DFT results

rhombohedral YScO3 (yttrium orthoscandate) (R3c, rhombohedral)
functional: GGA-PBEsol
ΔHf: -3.65 eV per atom

α-quartz silicon dioxide, (0001) surface, 9.1 Å thick layer
functional: PBE+D3(BJ)
calculated lowest direct band-gap energy E_dir: 3.768 eV
experimental value: bulk SiO2 (P42/mnm): optical gap 8.75 eV (single crystal, 290 K, optical absorption threshold)

scacchite (manganese dichloride) (R-3m, rhombohedral)
functional: HSE
remark: not the ground state; doubtful: the step to a band edge, which was taken from another method's bands, may not hold here
calculated band-gap energy: 4.48 eV

PtPdRu2Si4 (Pm)
functional: AM05
calculated gap between the highest occupied and lowest unoccupied levels: 0.000 eV

trigonal WSeTe (P-3m1, trigonal), atomically thin sheet, 3-layer slab
functional: HSE06@PBE
remark: doubtful
ionization potential: 4.25 eV

HfSbCl (P3m1), sheet, 2 layers
functional: PBE+D3(BJ)
average nearest-neighbor distance: 2.737 Å
thickness excluding van der Waals radii: 11.75 Å
average interlayer distance d: 7.580 Å

cubic MoCr3 (Fm-3m, cubic)
functional: MACE-MPA-0 (machine-learned potential)
GH: 110.9 GPa
Hill-averaged Young's modulus: 291.0 GPa
frequency of the highest optical mode at Γ in the computed cell: 291.0 1/cm
alloy formation energy referenced to the Im-3m phases of chromium and molybdenum: 74.40 meV/atom
Hill-averaged Poisson ratio: 0.312
vL (polycrystal): 7.091 km/s

monoclinic V2Nb4C3 (C2/m, monoclinic), (110) surface, 6.0 Å thick layer
functional: GGA-PBE
electronic density of states near the Fermi level (within about 0.2 eV): 0.926 states/eV per atom

tetragonal CuAg (P4/nmm, tetragonal), (001) surface, 7.2 Å thick layer
functional: r²SCAN
E_surf: 1.00 J/m2

tetragonal AlTaO4 (aluminium tantalate) (I41md, tetragonal), (110) surface, 4.6 Å thick layer
functional: GGA-PBE
calculated lowest direct band-gap energy E_dir: 3.916 eV

rhombohedral CrTiC2 (R-3m, rhombohedral), (11-20) surface, 5.9 Å thick layer
functional: PET-OMat-S (machine-learned potential)
E_surf: 2.47 J/m2

WGe (P213)
functional: PET-OMat-S (machine-learned potential)
ΔHf: 0.12 eV per atom

hexagonal CaKCO3F (P-6m2, hexagonal), V_O[0] center, vs. pure elements, 28 atoms/cell
functional: GGA-PBE
E_f: 4.56 eV

cubic BN (boron nitride) (F-43m, cubic), (110) surface, 8.9 Å thick layer
functional: GGA-PBEsol
E_surf: 3.20 J/m2

hexagonal Ni2P (dinickel phosphide) (P-62m, hexagonal), (10-10) surface, 15.1 Å thick layer
functional: GGA-PBEsol
E_surf: 1.46 J/m2

monoclinic BaSrTi2O6 (BST 50/50) (Cm, monoclinic), K_Ba center, 1 in every 4 substituted
functional: PET-OMat-S+D3(BJ) (machine-learned potential)
substitution energy: 3.55 eV

hexagonal NbTa4N5 (P-6m2, hexagonal)
functional: GGA-PBE
electronic density of states near the Fermi level (within about 0.4 eV): 0.068 states/eV per atom

Cu2ScGaO4 (P-3m1)
functional: GGA-PBEsol
total (electronic + ionic) dielectric constant: 12.0

rock-salt caesium chloride, (001) surface, 13.8 Å thick layer
functional: PBE+D3(BJ)
remark: doubtful: it includes the strain energy of another functional's geometry
E_surf: 0.18 J/m2

ilmenite-type LN, (0001) surface, 9.4 Å thick layer
functional: GGA-PBE
E_vac − E_CBM: 2.89 eV
experimental value: LiNbO3 (R3c): electron affinity 1.5 eV

Zr2CSn MAX phase, C_i[0] center, vs. pure elements, 32 atoms/cell
functional: r2SCAN+D3(BJ)
remark: doubtful: it includes the strain energy of another functional's geometry
E_f: 2.18 eV

nadorite (PbSbO2Cl), (100) surface, 11.4 Å thick layer
functional: HSE
E_vac − E_CBM: 4.02 eV

Ni (Fm-3m), (001) surface, 8.8 Å film
functional: vdW-DF-cx
net magnetic moment μ: 0.66 μB per atom

BaPI (Cc), (010) surface, 7.6 Å film
functional: revPBE+D3(BJ)
remark: doubtful: the cells may differ in a second way, such as a distortion that only some of them made, so their differences needn't come from the stated change
calculated lowest direct band-gap energy E_dir: 0.520 eV